First-principles data

- Zr₂FeAl₃ in R3̄m: GGA-PBEsol V/N 16 Å³/atom
- CaTiO3 in R3c: r2SCAN+D3(BJ) V/N 11 Å³/atom [experiment: CaTiO3 (Pnma): volume 11.18 Å³/atom (298 K, diffraction)]
- Bi2OSe2 in C2/m: rVV10 V/N 26 Å³/atom
- RbKCu₂Se₂ in P3̄m1: LDA V/N 24 Å³/atom